[PBE+U] tetragonal V₂Ag₂CaO₇ (I4/mmm): magnetic moment per atom = 0.0 Bohr magnetons per atom
[GGA-PBEsol] trigonal InBN₂ (P3m1): directionally averaged hole effective mass (harmonic mean) = 0.373 m_e
[PBE0] tetragonal In₃P₂Sb (I-4m2), at 4.5 GPa: calculated minimum direct band gap = 1.545 eV
[vdW-DF2] Sn₂Se₃Te, free-standing 2D crystal (remark: doubtful): vacuum work function = 5.4 eV
[GGA-PBE] trigonal K₃Cl₂Br (P-3m1), +2% equibiaxial strain in (0001): electron band mass = 0.38 m_e
[PBE+U] orthorhombic Pd₂EuC₂ (Fddd): maximum spin magnetic moment on a single atom = 6.710 Bohr magnetons
[GGA-PBE] trigonal caesium antimony chloride (P321), -1.5% equibiaxial strain in (11-20): average volume per atom = 35 Å^3/atom; vs lab value: unstrained Cs3Sb2Cl9 (P321): volume 33.68 Å³/atom (diffraction)
[GGA-PBEsol] rhombohedral AlVO₃ (R-3), -3% equibiaxial strain in (0001): lattice strain Δd/d0 of the (0001) planes = 2.434 %